Simulation summary

With PBE, we obtain for Pb6S5Se (010) (space group #12) (6.3 Å film) (remark: doubtful: it includes the strain energy of another functional's geometry) a γ_surf of 0.61 J/m².
Calculations on GaAlO3 (11-20) (space group #148) (4.9 Å film) with PBE+D3(BJ) yield a calculated energy gap of 1.94 eV. In the lab, GaAlO3 (alloy, R-3c) shows a band gap of 6.45 eV (film, XPS energy-loss onset).
With PBE, we obtain for MgZnF4 (100) (space group #113) (9.5 Å film) an EA of 4.36 eV.
With SevenNet-0 (machine-learned potential), we obtain for In_Zn in Mg2ZnO3 (space group #15) (1 in 6) an energy of substitution of 1.92 eV.